Computed values

Cu2ZnGeTeS3 (space group Cm, no. 8), (021) surface / r2SCAN+rVV10 (remark: may be polar) / surface formation energy: 0.60 J/m²
ErTl (space group Cmcm, no. 63) / r2SCAN / formation energy: -0.43 eV/atom
In4Se3 (space group Pnnm), temperature: 300, bands: hse06, carriers: holes, doping: 19 / strained cells' stresses (r2SCAN+rVV10) / longitudinal elastic constant supplied to AMSET: 58 GPa
GeO2 (space group Pa-3, no. 205), wavelength: 248, thickness: 2000, diameter: 50, bias: 3, gap: HSE06, bands: semilocal, permittivity: 4.8 / HSE06, with r2SCAN's spin-orbit correction (remark: with an input set by hand) / computed energy gap of the photodiode's absorbing layer: 3.14 eV
La2TeS2 (space group P-3m1, no. 164) / HSE06+D3 / cell volume per atom: 28.8 Å3/atom
LaSiBO5 (space group P3_1, no. 144) / an optimally tuned hybrid (PBE-based, with a spin-orbit correction) / computed band gap indirectness (E_dir − Eg) from the optimally tuned hybrid: 0.00 eV
Cu2MgO4 (space group I4_1/amd, no. 141) / r2SCAN+U / theoretical density: 4.57 g/cm^3 / decomposition energy ΔEd (compound minus competing phases): 102 meV atom⁻¹
Zr4TlC3 (space group P6_3/mmc, no. 194) / r2SCAN / shear modulus: 110 GPa / elastic modulus: 267 GPa
KSi2O3N (space group P6_322, no. 182) / r2SCAN / formation energy: -2.40 eV/atom
Sc4PdZn3 (space group P4/mmm, no. 123) / r2SCAN / theoretical density: 5.47 g/cm^3 / decomposition energy ΔEd (compound minus competing phases): 0 meV atom⁻¹ / crystal binding energy relative to isolated atoms: 3.61 eV/atom / DOS at EF: 0.70 per eV per atom
Sc5O7 (space group C2/m, no. 12), (20-3) surface / r2SCAN / surface formation energy: 1.27 J/m²
chalcopyrite BeSnAs2 (space group I-42d, no. 122), temperature: 300 / PBEsol / lattice thermal conductivity κl parallel to c at T = 300 K from Boltzmann transport calculations with the PBEsol functional: 20.58 W/m-K
Co2Si-type Sr2Ge / r2SCAN / cell volume per atom: 33.7 Å3/atom [experimental value: volume = 33.67 Å³/atom (diffraction)]
CrB-type YCo / r2SCAN / theoretical density: 5.87 g/cm^3 / decomposition energy ΔEd (compound minus competing phases): 17 meV atom⁻¹ / crystal binding energy relative to isolated atoms: 4.52 eV/atom / DOS at EF: 0.26 per eV per atom
Pd4AuIn3 (space group P4/mmm) / r2SCAN+rVV10 / ωp (E ∥ a): 6.79 eV / unscreened plasma frequency along b: 6.79 eV / plasma frequency along the c axis: 6.36 eV / maximum plasma frequency over all directions: 6.79 eV
Ag6ZnIn2 (space group P4_2/mnm, no. 136), (100) surface / r2SCAN / work function: 4.24 eV
orthorhombic InS / a photodiode's simulation (drift-diffusion, with HSE06's gap and AMSET on r2SCAN's bands) / photodiode 3 dB bandwidth: 25.86 GHz / efficiency-bandwidth product: 25.854 GHz / J_sat: 4550.8 A/cm² / QE (λ = 405 nm): 100 %
SrCu4Si (space group Cmmm) / r2SCAN / avg. imaginary dielectric constant from band-to-band transitions (800–2500 nm): 28.8 / spectrally averaged (700–1350 nm) volume-normalised absorption of a small nanosphere in water: 4.2 μm² per μm³ / spectrally averaged (400–700 nm) volume-normalised absorption of a small nanosphere in water: 28.3 μm² per μm³
BaMg2Bi2 (space group P-3m1, no. 164) / r2SCAN+rVV10 / bulk elastic modulus: 37 GPa
BaO3 (space group Aea2, no. 41) / a thermal average over PBEsol's bands (fitted to HSE06's, with spin-orbit coupling) / electron conductivity effective mass (HSE06): 1.177 m_e
BaCaSn (space group Pnma, no. 62), temperature: 300, bands: hse06, carriers: electrons, doping: 19 / strained cells' stresses (r2SCAN) / longitudinal elastic constant supplied to AMSET: 56 GPa
Hg2Ge2AsP3 (space group C2, no. 5) / Boltzmann equation in r2SCAN (remark: without scattering by electrons) / highest-to-lowest directional ratio of lattice thermal conductivity κl at 300 K obtained by solving the BTE with r2SCAN force constants: 1.11 / lattice thermal conductivity along the least conductive direction at 300 K (BTE, r2SCAN): 1.85 W/m-K / avg. lattice thermal conductivity (LTC) at 300 K with the r2SCAN meta-GGA: 1.96 W/m-K
MgHg2CdTe4 (space group I-42m), (102) surface / r2SCAN+rVV10 / surface formation energy: 0.34 J/m²
Tl2Se3 (space group Cc, no. 9) / r2SCAN / formation energy: -0.27 eV/atom
ScNbRu2 (space group Fm-3m, no. 225) / r2SCAN, from the Fermi surface / mean plasma frequency: 2.82 eV
reidite-type HfSiO4 / r2SCAN / computed band gap: 5.47 eV [experimental value: HfSiO4 (amorphous): band gap = 6.0 eV]
Nd3ScO6 (space group R-3, no. 148) / r2SCAN / lattice contribution to the thermal conductivity at 300 K, maximized over direction (Boltzmann equation, r2SCAN functional): 8.69 W/m-K
Y3Co (space group Pnma, no. 62) / r2SCAN / computed band gap: 0.00 eV [experimental value: band gap = 0 eV (a metal, no gap)]
Zn3Te2Se (space group Imm2, no. 44), temperature: 900, bands: hse06, doping: 19 / Boltzmann transport with scattering in proportion to the density of states (r2SCAN's bands fitted to HSE06's, with spin-orbit coupling) / thermopower at n = 10¹⁹ cm⁻³ and T = 900 K with a scattering rate proportional to the density of states: -135 μV/K / Seebeck coefficient at 900 K and a hole concentration of 10¹⁹ cm⁻³ (scattering rate proportional to the DOS): 309 μV/K
Zr3N4 (space group Pnma, no. 62) / Boltzmann equation in r2SCAN / wave-like tunneling fraction of the lattice thermal conductivity at 300 K calculated with r2SCAN: 12.7 % / highest-to-lowest directional ratio of lattice thermal conductivity κl at 300 K obtained by solving the BTE with r2SCAN force constants: 2.66 / lattice thermal conductivity along the least conductive direction at 300 K (BTE, r2SCAN): 3.04 W/m-K / mean fractional phonon linewidth ⟨Γ/ω⟩ at T = 300 K from r²SCAN: 2.3 % / mean κ_lat at T = 300 K obtained by solving the phonon Boltzmann equation with r2SCAN force constants: 5.05 W/m-K
CuBSeS (space group Cc, no. 9), temperature: 600, bands: hse06, carriers: holes, doping: 19 / r2SCAN's bands fitted to HSE06's (with spin-orbit coupling) / Eg of the adopted band structure in HSE06 with spin-orbit interaction: 2.36 eV
RbAgCl4 (space group C2/c, no. 15) / PBEsol, with HSE06's band energies / acoustic phonon contribution to electron resistivity (to the nearest 5%): 5 % / τm (electrons): 1 fs / best-axis electron mobility from a full-matrix-element calculation: 0.0 cm²/(V s) / magnitude of the Seebeck coefficient at an electron concentration of 10¹⁸ cm⁻³ in that model: 780 μV/K / n-type density-of-states effective mass from HSE06 bands: 12.53 m_e / n-type weighted mobility μn(md*/m0)^(3/2): 10 cm²/(V s)